When dirubidium telluride (space group Fm3̄m, #225) is calculated with HSE06 hybrid DFT, the calculated lowest direct band-gap energy E_dir is 3.151 eV. We ran mBJ on Sc₂GaAl₂N₅ (space group C2/m, #12) and found that its orientationally averaged effective hole mass (harmonic average) is 0.581 m₀. When TaVWN₃ (space group Amm2, #38) (-1.2% uniaxial strain along [001]) is calculated with PET-OMat-S (machine-learned potential), the strain energy is 2.537 meV atom⁻¹ and the uniaxial stress (+ tensile, − compressive) is -6.860 GPa. When Sn₅SeTe₄ (space group I4/mmm, #139) (on the lattice of Pb5SeTe4) is calculated with HSE06 hybrid DFT (remark: doubtful: the k-points may have missed a band edge, or a crossing of bands), the calculated lowest direct band-gap energy E_dir is 0.266 eV. We ran DFT (PBE) on Li₃Ag (space group Fm3̄m, #225) and found that its average DOS within approximately ±0.2 eV of the Fermi level is 0.375 states/eV per atom, its average Fermi velocity is 7.606 10⁵ m/s, its Hill shear modulus is 7.77 GPa, its polycrystalline Young's modulus (Hill) is 21.22 GPa, its single-crystal elastic constant C11 is 27.83 GPa and its single-crystal elastic constant C12 is 25.24 GPa. When cuprite red copper oxide (+1.5% biaxial strain in the (001) plane, other dimensions held) is calculated with r2SCAN meta-GGA, the calculated lowest direct band-gap energy E_dir is 0.729 eV. In the lab, unstrained Cu2O (cuprite, cubic Pn-3m) shows an optical gap of 2.0 eV (single crystal, 300 K, Cu K-edge RIXS). We ran SevenNet-l3i5+D3(BJ) (machine-learned potential) on YSc₅In₂N₈ (space group R3m, #160) (+1.5% uniaxial strain along [11-20]) and found that its V/N is 12.1 A^3/atom. We ran GW (G0W0@PBE) on wurtzite gallium monoarsenide (space group P6₃mc, #186) and found that its calculated band gap Eg is 0.84 eV. When GaAs (cubic, F-43m) is measured, the band gap is 1.4 eV (298 K).